## Li2TaPO6 (R-3)
HSE06@PBE results
calculated E_gap: 5.4 eV

## TiNbRu2 (P4/mmm), -2.25% strain along the [110] axis, no transverse cell relaxation
PBEsol results
calculated E_gap: 0.0 eV

## GaSbSe3, sheet
r2SCAN+SOC results
calculated E_gap: 0.6 eV

## zinc blende AlSb
SCAN results
calculated E_gap: 1.4 eV
experiment: band gap = 1.6 eV (zincblende, 0 K)

## GeZrO4 (Cmmm)
GW (G₀W₀@PBE) results
calculated E_gap: 3.0 eV

## ordered Mg0.5Cd0.5Te (P3m1), uniaxially strained by +3% along [11-20]
PBE0@PBE results
calculated E_gap: 2.8 eV

## Ga3PAsSb (Imm2), uniaxially strained by +2.4% along [001]
HSE06@PBE results
calculated E_gap: 0.9 eV

## ordered W0.5Mo0.5S2 (P-6m2)
HSE06 results
calculated E_gap: 1.5 eV
experiment: W0.5Mo0.5S2 (alloy, P63/mmc): band gap = 1.4 eV (photoluminescence at ambient conditions)

## Ge4SSe2Te (Pm), -1% (001) biaxial strain
GW (G₀W₀@PBE) results
calculated E_gap: 0.6 eV

## Zr3SiO8 (P2/m), in the Sn3SiO8 lattice
PBEsol results
calculated E_gap: 2.7 eV

## ordered Sc0.5In0.5N (P4/mmm)
GW (G₀W₀@PBE) results
calculated E_gap: 1.1 eV

## nitratine (NaNO3), +1.5% (11-20) biaxial strain
HSE06@PBE results
calculated E_gap: 5.1 eV

## AuAg (Pmmn)
r2SCAN results
calculated E_gap: 0.0 eV

## 3C-GeC, -1.5% (110) biaxial strain
HSE06@PBE results
calculated E_gap: 2.2 eV

## Ca2OBr2 (Cmmm)
HSE06@PBE results
calculated E_gap: 4.5 eV

## Li4Mg2SiSn (Cmm2), +2% strain along the [001] axis, no transverse cell relaxation
PBEsol results
calculated E_gap: 0.0 eV